First-principles data

formula & space group & system & measured & theory & remark & result \\
\hline
monoclinic SiSeI$_2$ & #12 & - & - & rSCAN & - & N(E) within ~0.2 eV of E$_F$ 0.408 states/eV per atom \\
trigonal HgCd$_2$S$_2$Se & #156 & +1.6% biaxial strain parallel to (0001), zero out-of-plane strain & - & r2SCAN & - & strain energy per atom 4.827 meV atom⁻¹; avg. in-plane stress (+ = tension) 1.937 GPa \\
TiAl3 & C2/m & - & TiAl3 (I4/mmm): formation enthalpy -34 kcal/mol & r2SCAN & - & formation energy -0.17 eV/atom \\
Ba2PbSnO6 & P4/mmm & - & - & r2SCAN+rVV10 & - & N(E) within ~0.2 eV of E$_F$ 0.183 states/eV per atom \\
cubic InBa & #221 & - & - & r2SCAN & - & N(E) within ~0.2 eV of E$_F$ 0.729 states/eV per atom; mean Fermi velocity ⟨v$_F$⟩ 5.780 10⁵ m/s \\
monoclinic Al$_3$Ga$_2$YN$_6$ & #8 & - & - & PBE & - & effective mass of electrons 0.26 m_0 \\
orthorhombic MoW$_3$S$_8$ & #25 & biaxial ε$_∥$ = -1.2%, (010) plane & - & PBE+D3(BJ) & - & strain energy per atom 5.087 meV atom⁻¹; avg. in-plane stress (+ = tension) -3.756 GPa \\
Cr2O3 & R-3c & - & - & PBEsol & - & effective mass of electrons 2.14 m_0 \\
trigonal NaAu$_2$ClBr$_2$ & #156 & P = 2 GPa & - & PBE & - & V/N 23.2 Å^3/atom \\
hexagonal Li$_3$Mn$_2$La & #191 & +2.4% [1$\bar{1}$00] uniaxial strain & - & PBEsol & - & cell length a 5.250 Å; unit-cell parameter c 4.849 Å; ρ 3.937 g/cm^3; average nearest-neighbour interatomic distance 2.734 Å; shortest La–neighbor distance in the first coordination shell 3.003 Å; maximum distance from La to its first-shell neighbors 3.007 Å \\
Ta2O5 & Pmm2 & - & Ta2O5 (phase not stated): band gap 4.0 eV & HSE06@PBE & - & computed bandgap 3.79 eV \\
rhombohedral SnHfCd$_2$O$_6$ & #146 & - & - & r2SCAN & - & computed direct band gap 2.596 eV \\
trigonal PtSnHfSe$_6$ & #156 & - & - & PBE+D3(BJ) & - & ρ 7.641 g/cm^3; average nearest-neighbour interatomic distance 2.637 Å; cell length a 3.765 Å; unit-cell parameter c 17.11 Å; mean Sn-site bond distance (CN = 6) 2.711 Å \\
tetragonal Mn$_2$CsP$_2$ & #139 & - & ordered moment 2.94 μB (for Mn, 3.5 K, neutron powder diffraction) & PW91 & - & N(E) within ~0.2 eV of E$_F$ 0.715 states/eV per atom; degree of spin polarisation around E$_F$ -68.97 %; maximum site-projected spin moment 1.779 μ_B \\
orthorhombic InSn & #74 & - & - & PBEsol & - & formation energy 0.01 eV/atom \\
trigonal Sn$_3$C$_2$Ge & #156 & - & - & LDA & - & V/N 18.7 Å^3/atom \\
Sr3Nb2S7 & C2/m & - & - & PBEsol & - & cell length a 6.739 Å; b 6.736 Å; unit-cell parameter c 12.60 Å; ρ 4.058 g/cm^3; average nearest-neighbour interatomic distance 2.560 Å; interaxial angle β in the conventional cell 105.5 deg \\
La2LuAl3O9 & Cmmm & - & - & PBEsol & doubtful: it includes the strain energy of another functional's geometry & formation energy -3.29 eV/atom \\
Ti4MoCAs4 & P3m1 & - & - & PBE & doubtful & formation energy -0.52 eV/atom \\
orthorhombic dibismuth triselenide & #62 & biaxial ε$_∥$ = -1%, (100) plane & - & GFN1-xTB (tight binding) & - & strain energy per atom 1.806 meV atom⁻¹; avg. in-plane stress (+ = tension) -1.153 GPa \\
tetragonal TaSbS$_5$ & #107 & - & - & PBEsol & - & N(E) within ~0.2 eV of E$_F$ 0.418 states/eV per atom \\
niobium(IV) selenide & - & free-standing 2D crystal, -2.4% in-plane biaxial strain & - & SevenNet-0 (machine-learned potential) & - & lowest zone-centre optic mode frequency (negative when imaginary) 106.7 cm^-1 \\
orthorhombic AlGaInP$_3$ & #44 & in the InGaAlAs$_3$ lattice & - & HSE06@PBE & - & computed direct band gap 1.575 eV \\
PbGe3S4 & Cm & - & - & HSE06@PBE & - & computed bandgap 1.02 eV \\
Sr3Zr2SnO9 & P4/mmm & at 3 GPa & - & HSE06@PBE & - & computed bandgap 4.79 eV \\
orthorhombic GeSiO$_4$ & #65 & -1.2% [100] uniaxial strain & - & r2SCAN & - & static k value 11.6 \\
tetragonal Au$_2$SrAs$_2$ & #129 & - & - & WC & - & N(E) within ~0.2 eV of E$_F$ 0.399 states/eV per atom \\
cubic AlTi$_3$N & #221 & [110] axis strained by +3%, remaining dimensions unchanged & - & PBEsol & without LO-TO splitting & maximum zone-center phonon frequency (no LO-TO splitting) 642 cm^-1 \\
niobium(IV) telluride & - & free-standing 2D crystal & - & PBEsol & - & N(E) within ~0.2 eV of E$_F$ 1.060 states/eV per atom \\
orthorhombic titanium monosilicide & #65 & biaxial ε$_∥$ = +0.5%, (010) plane & unstrained TiSi (FeB type, Pnma): density 4.34 g/cm³ & PBEsol & - & cell length a 3.644 Å; b 4.089 Å; unit-cell parameter c 3.813 Å; ρ 4.440 g/cm^3; average nearest-neighbour interatomic distance 2.637 Å; shortest Si–neighbor distance in the first coordination shell 2.637 Å \\
orthorhombic hafnium titanate & #31 & biaxial ε$_∥$ = -1.2%, (010) plane & - & LDA & - & computed direct band gap 3.484 eV \\
hexagonal VHfN$_2$ & #187 & - & - & r2SCAN & - & N(E) within ~0.4 eV of E$_F$ 0.481 states/eV per atom \\